1. Li4NI (R-3m), Ni(Li) (4-fold site), with 25% nickel: LDA net spin moment of the cell 1 μB, largest spin moment on one atom 0.723 μB
2. A7 elemental antimony, N(i)^{0}, biaxially strained by -2% in the (0001) plane, supercell of 32 atoms, pure-element chemical potentials: GGA-PBEsol formation energy 1.75 eV
3. antipolar orthorhombic hafnium dioxide: MACE-MPA-0 (machine-learned potential) volume 11.7 Å³/atom [measured: volume 11.04 Å³/atom (diffraction)]
4. niobium subcarbide (Nb2C) (Pnma), (100) surface plane, film thickness 21.7 Å: GGA-PBE (remark: doubtful: it includes the strain energy of another functional's geometry) surface energy 3.13 J/m2
5. InAl4Sb5 (Cm), V(Al)^{0} (site 2 of 4), 30 atoms per supercell: HSE calculated gap between filled and empty levels 0.000 eV
6. BiSbTe3 (R3m), V(Te)^{0} (next to 3 Sb), vs. pure elements, 35 atoms/cell: PET-OMat-S+D3(BJ) (machine-learned potential) formation energy 1.53 eV
7. CsCl-type rubidium iodide (Pm-3m), (110) surface plane, film thickness 9.2 Å: PBEsol+D3 calculated band gap 3.25 eV [measured: bulk RbI (Fm-3m): band gap 5.8 eV]
8. Ga3AlSb4 (Pm), Al(Ga)^{0} (site 2 of 6), 32 atoms per supercell: r2SCAN0 calculated widest gap near the Fermi level 1.444 eV, calculated gap between filled and empty levels 1.444 eV
9. CrFeB2 (Pmc2_1), (010) surface plane, film thickness 4.1 Å: GGA-PBEsol (remark: doubtful) work function 4.68 eV
10. AlBAs2 (R3m): LDA lattice constant a 3.647 Å, lattice constant c 18.46 Å, density 4.396 g/cm³, mean distance to the nearest neighbour 2.162 Å, shortest distance between two atoms 2.054 Å
11. LaAg2 (Imma), (110) surface plane, film thickness 4.0 Å: SevenNet-0 (machine-learned potential) surface energy 0.91 J/m2
12. Cd4SeTe3 (R3m), Hg(Cd) (site 3 of 4), 1 out of 16: GGA-PBEsol lattice constant a 4.527 Å, lattice constant c 44.26 Å, mean distance from the doped site to its 4 nearest neighbours 2.755 Å, change in volume per atom 0.181 %